Calculated properties

- Ga3Se2S, 2D slab: DFT (LDA) ionization energy 5.98 eV
- BiSbTe3 (R3m), 2D slab, 1L nanosheet: DFT (LDA) ionization energy 5.32 eV
- CaSnO3 (Pnma), (001) surface, 5.6 Å film: DFT (PBE) ionization energy 5.33 eV; vs experiment: CaSnO3 (Pnma): ionisation energy = 8.207 eV (film, 17 nm, in situ UPS)
- Cu2O (Pn-3m), (111) surface, 9.8 Å film: PBE+D3 ionization energy 4.89 eV; vs experiment: ionisation energy = 5.62 eV (cuprite, simple cubic, (111) face, 300 K, photoemission with 6 eV laser light)
- NbTaO5 (P2_1/m), (010) face, 7.7 Å slab: DFT (PBE) ionization energy 6.44 eV
- antifluorite SnMg2, (111) face, 15.7 Å slab: DFT (LDA) ionization energy 3.58 eV
- ordered Ga0.6Al0.4P0.8As0.2 (Imm2), (100) face, 3.9 Å slab: HSE06@PBE ionization energy 6.17 eV
- AlTaO4 (P2/c), (001) surface, 4.9 Å film: DFT (r2SCAN) ionization energy 7.05 eV